DFT results

[DFT (r2SCAN)] Ga₄RhLa (Cmcm): bandwidth of hyperbolic dispersion = 0.00 eV, average interband ε₂ between 800 and 2500 nm = 46
[r2SCAN+rVV10] Ac6MnSi2S14 (P3): VB effective density of states at 300 K = 3.7e+20 per cm³, energy separation to the next valence band of the same spin = 0.00 eV, E_VBM − E_VBM(opposite spin) = 0.54 eV
[DFT (r2SCAN)] monoclinic indium orthovanadate (C2/m): hole mass along the b-axis = 2.3 m0, hole effective mass m_h* at 4° from [100] = 2.8 m0, m_h* (4° from c*) = 14 m0
[DFT (r2SCAN)] Zn₂Au₄La (I4/mmm): optical absorption per unit volume of a small spherical particle in water between 400 and 700 nm = 17 μm²/μm³, optical absorption per unit volume of a small spherical particle in water between 700 and 1350 nm = 5.5 μm²/μm³
[DFT (r2SCAN)] SrLa8Co2 (C2/m): L* = 82, CIELAB red-green coordinate a* = -2, b* coordinate in CIELAB colour space = 4, C*_ab = 4
[DFT (r2SCAN)] Ti10Sn6Sb (P-31m): cell volume per atom = 19.1 Å³ per atom
[r2SCAN+rVV10] C₃H₅AgOS₂ (P2₁/c): hole effective mass along the c axis = 1.6 m0, hole mass along the b-axis = 2.8 m0
[r2SCAN+rVV10] Al₄Na₃KSe₆ (C2/m): conduction-band effective mass at 5° from [101] = 0.36 m0, conduction-band effective mass at 19° from [101̄] = 0.64 m0, electron effective mass along [010] = 0.79 m0
[hybrid DFT (HSE06)] C₃H₆N₂O₄ (P2₁/c): calculated direct gap E_g^dir = 5.54 eV, calculated band gap in the presence of spin-orbit coupling = 5.54 eV
[r2SCAN+rVV10] AuCuNa₂Te₂ (P6̄m2): cell volume per atom = 24.7 Å³ per atom
[DFT (r2SCAN)] Sc3Cu4Ge2Si2 (Immm): shear modulus = 84.6 GPa, modulus of elasticity in tension = 207 GPa, Poisson's ratio ν = 0.22, crystallographic density D_x = 5.84 g/cc, bulk modulus (K) = 124 GPa, universal anisotropy = 0.08
[r2SCAN+U] VPuO₃ (P1̄): calculated direct gap E_g^dir = 0.48 eV, calculated band gap in the presence of spin-orbit coupling = 0.21 eV
[r2SCAN+rVV10] Bi₄Pd₃La₃ (I4̄3d): incompressibility = 76 GPa
[DFT (r2SCAN)] AgPt₂Ca₅ (I4/mcm): ε_2^inter(3 eV) = 5.3, ε_2^inter(5 eV) = 3.6
[DFT (r2SCAN)] ADA (I4̄2d): cell volume per atom = 9.3 Å³ per atom [experiment: volume = 9.53 Å³/atom (diffraction)]
[r2SCAN+rVV10] ScCdRbS₃ (P2₁/m): average QTAIM charge of Rb = 0.83 e, average QTAIM charge of Cd = 0.78 e, average QTAIM charge of Sc = 1.87 e, average QTAIM charge of S = -1.16 e
[r2SCAN+U] UPbF₆ (Cmme): nearest-neighbour bond length d(U–F) = 2.21 angstrom, nearest-neighbour bond length d(Pb–F) = 2.44 angstrom
[DFT (r2SCAN)] GaInNi (F4̄3m): average QTAIM charge of Ni = -0.60 e, average QTAIM charge of In = 0.43 e, average QTAIM charge of Ga = 0.16 e
[DFT (r2SCAN)] Sr4InAl3 (Pmm2): ε_2^inter(3 eV) = 6.3, ε_2^inter(5 eV) = 4.5
[DFT (r2SCAN)] Ru₂TaZrSi₂ (Pm): nearest-neighbour bond length d(Ru–Si) = 2.42 angstrom, nearest-neighbour bond length d(Ta–Si) = 2.66 angstrom, nearest-neighbour bond length d(Zr–Si) = 2.72 angstrom
[DFT (r2SCAN)] Ca2La4Ti5O18 (R-3m): cell volume per atom = 11.9 Å³ per atom
[DFT (r2SCAN)] RhTi₂Ge₂ (C2/m): Bader volume averaged over Ti sites = 11.3 Å³, Bader volume averaged over Rh sites = 18.6 Å³, Bader volume averaged over Ge sites = 18.8 Å³
[r2SCAN+rVV10] K3Nd3P4S16 (C2/c): average QTAIM charge of K = 0.85 e, average QTAIM charge of Nd = 1.98 e, average QTAIM charge of P = 1.59 e, average QTAIM charge of S = -0.93 e
[DFT (r2SCAN)] V₄C₂SbAs (P6̄m2): nearest-neighbour bond length d(V–C) = 2.05 angstrom, nearest-neighbour bond length d(V–As) = 2.52 angstrom, nearest-neighbour bond length d(V–Sb) = 2.84 angstrom
[r2SCAN+rVV10] IrBa₂S (P2₁/m): formation energy per atom = -1.27 eV per atom
[r2SCAN+rVV10] MnCoRb₂Se₄ (Fddd): cell volume per atom = 28.5 Å³ per atom
[DFT (r2SCAN)] InCuBaP₂ (C2/m): formation energy per atom = -0.65 eV per atom
[r2SCAN shifted to the HSE06 gap] Be₂ZnCl₆ (C2/c): optical absorption edge at 1 μm⁻¹ (direct transitions only) = 6.61 eV, calculated absorption threshold measured from the band-gap energy = 0.08 eV, optical absorption edge at 10 μm⁻¹ (direct transitions only) = 6.91 eV, direct-transition absorption coefficient α(589 nm) = 0.00 per μm, ideal solar cell efficiency η (thickness L = 0.5 μm, direct absorption) = 0.0 %
[hybrid DFT (HSE06)] Tb₂PmLi₃Se₆ (C2/m) (remark: 4f levels left out): calculated bandgap = 2.25 eV
[DFT (r2SCAN)] Ir₃Ti₅ (P4/mmm): real part of the dielectric constant at a wavelength of 633 nm = 9.7, imaginary relative permittivity (2nk) at 633 nm = 30
[DFT (r2SCAN)] Ba₂Sb₂O₅ (P2₁/c): formation energy per atom = -2.22 eV per atom
[r2SCAN+rVV10] Np₂UCs₃Se₆ (C2/m), Mössbauer hyperfine parameters of 237Np: neptunium isomer shift referenced to NpAl₂ = 25 mm/s